{"compound": "ordered Cd0.25Hg0.25Zn0.5Te", "space_group": "I-4, No. 82", "method": "Stillinger-Weber (force field)", "bulk modulus B [GPa]": 48}
{"compound": "Co3Pb2", "space_group": "R-3m, No. 166", "method": "PET-OMat-S (machine-learned potential)", "bulk modulus B [GPa]": 67}
{"compound": "L10 FePd", "method": "EAM (force field)", "bulk modulus B [GPa]": 175}
{"compound": "ordered CuS0.5Se0.5", "space_group": "P4mm, No. 99", "method": "rev-vdW-DF2", "bulk modulus B [GPa]": 37}
{"compound": "B4 ZnO", "expt.": "bulk modulus 144 GPa (wurtzite, Voigt average from measured single-crystal stiffnesses)", "method": "PW91", "bulk modulus B [GPa]": 134}
{"compound": "HfSe2", "space_group": "Pa-3, No. 205", "method": "PBE+D3(BJ)", "bulk modulus B [GPa]": 93}
{"compound": "ordered Zr0.4Ti0.6N", "space_group": "C2/m, No. 12", "method": "MACE-MPA-0 (machine-learned potential)", "bulk modulus B [GPa]": 238}
{"compound": "4H-Si", "expt.": "Si (diamond, Fd-3m): bulk modulus 98 GPa", "method": "PBE", "bulk modulus B [GPa]": 88}
{"compound": "CsInSeTe", "space_group": "Fmmm, No. 69", "method": "PET-OMAD-S (machine-learned potential)", "bulk modulus B [GPa]": 18}
{"compound": "Li3SbS4", "space_group": "P-43m, No. 215", "method": "MACE-MPA-0+D3(BJ) (machine-learned potential)", "bulk modulus B [GPa]": 10}
{"compound": "ordered Mo0.5W0.5CrN", "space_group": "P4mm, No. 99", "method": "PET-OMat-S (machine-learned potential)", "bulk modulus B [GPa]": 309}
{"compound": "ordered NiAs0.5Sb0.5", "space_group": "P-6m2, No. 187", "method": "PBE", "bulk modulus B [GPa]": 122}
{"compound": "Cu", "space_group": "Fm-3m, No. 225", "expt.": "bulk modulus 140 GPa (cold-drawn)", "method": "SevenNet-0 (machine-learned potential)", "bulk modulus B [GPa]": 143}
{"compound": "TiSn2SiO8", "space_group": "C2/m, No. 12", "method": "MACE-MPA-0 (machine-learned potential)", "bulk modulus B [GPa]": 202}
{"compound": "Li6MgCl8", "space_group": "Fm-3m, No. 225", "method": "LDA", "bulk modulus B [GPa]": 37}
{"compound": "InGaAlP3", "space_group": "P3m1", "system": "on the lattice of InGaAlAs3", "method": "PBEsol", "bulk modulus B [GPa]": 45}
{"compound": "GaSb", "space_group": "F-43m, No. 216", "system": "same cell size and shape as InSb", "expt.": "unstrained GaSb (zincblende, F-43m): bulk modulus 56 GPa", "method": "PET-OMat-S (machine-learned potential)", "bulk modulus B [GPa]": 16}
{"compound": "LiCe2ZnIn2", "space_group": "P-6m2", "method": "PET-OMat-S (machine-learned potential)", "bulk modulus B [GPa]": 48}
{"compound": "NiAg3", "space_group": "Cmmm, No. 65", "method": "EAM (force field)", "bulk modulus B [GPa]": 117}
{"compound": "MnFeNi6", "space_group": "P4/mmm", "method": "SevenNet-0 (machine-learned potential)", "bulk modulus B [GPa]": 171}
{"compound": "ordered In0.5Ga0.5Sb0.5As0.5", "space_group": "Pmm2, No. 25", "method": "PBE", "bulk modulus B [GPa]": 46}
{"compound": "CoNiCu", "space_group": "Imm2, No. 44", "method": "EAM (force field)", "bulk modulus B [GPa]": 162}
{"compound": "La", "space_group": "Fm-3m, No. 225", "system": "under an applied pressure of 8 GPa", "expt.": "La (P63/mmc) at ambient pressure: bulk modulus 28.4 GPa (polycrystal, 300 K)", "method": "MACE-MPA-0 (machine-learned potential)", "bulk modulus B [GPa]": 66}
{"compound": "cubic perovskite CaTiO3", "expt.": "CaTiO3 (orthorhombic perovskite, Pnma): bulk modulus 170.9 GPa (single crystal, single-crystal XRD equation of state)", "method": "PBEsol", "bulk modulus B [GPa]": 189}